Simulation summary

In the lab, unstrained KTaO3 (Pm-3m) shows a volume of 12.69 Å³/atom (298 K, diffraction). We ran PBE on cubic perovskite potassium tantalate (+0.8% biaxial strain in the (001) plane) and found that its volume per atom is 13.0 A^3/atom. Experimentally, Sc3BPb (Pm-3m) has a volume of 19.75 Å³/atom (diffraction). When Sc3BPb in Pm-3m is calculated with MACE-MPA-0 (machine-learned potential), the volume per atom is 20.6 A^3/atom. Measurements on LaMg (Pm-3m) find a volume of 31.29 Å³/atom (diffraction). When B2 LaMg in Pm-3m is calculated with r²SCAN, the volume per atom is 31.4 A^3/atom. When Pt2Se3Te in P-3m1 (+1% biaxial strain in the (0001) plane) is calculated with PBE+D3(BJ), the volume per atom is 20.9 A^3/atom. When TiZr2Al in R-3m is calculated with SevenNet-0 (machine-learned potential), the volume per atom is 20.1 A^3/atom. When SnPb2Se2Te in Immm is calculated with PBE, the volume per atom is 30.8 A^3/atom. We ran PET-OMat-S (machine-learned potential) on BiAlS3 in R3c and found that its volume per atom is 21.8 A^3/atom. In the lab, unstrained Sr2FeTaO6 (P21/c) shows a volume of 12.57 Å³/atom (diffraction). When Sr2FeTaO6 in P4/mmm (+0.8% uniaxial strain along [100]) is calculated with r²SCAN, the volume per atom is 12.8 A^3/atom. In experiments on unstrained PbTiO3 (P4mm), the volume is 12.67 Å³/atom (158 K, diffraction). When tetragonal lead titanate (+0.8% uniaxial strain along [001]) is calculated with revPBE, the volume per atom is 14.8 A^3/atom. We ran MACE-MPA-0 (machine-learned potential) on YSc2InN4 in R-3m and found that its volume per atom is 12.7 A^3/atom. Measurements on unstrained TaNO (C2/m) find a volume of 13.51 Å³/atom (diffraction). We ran PET-OMAD-S (machine-learned potential) on gamma-TaNO (+1.6% biaxial strain in the (001) plane) and found that its volume per atom is 13.7 A^3/atom. We ran PBE+D3(BJ) on HfZrS3Se in P3m1 (+1% uniaxial strain along [0001]) and found that its volume per atom is 22.5 A^3/atom.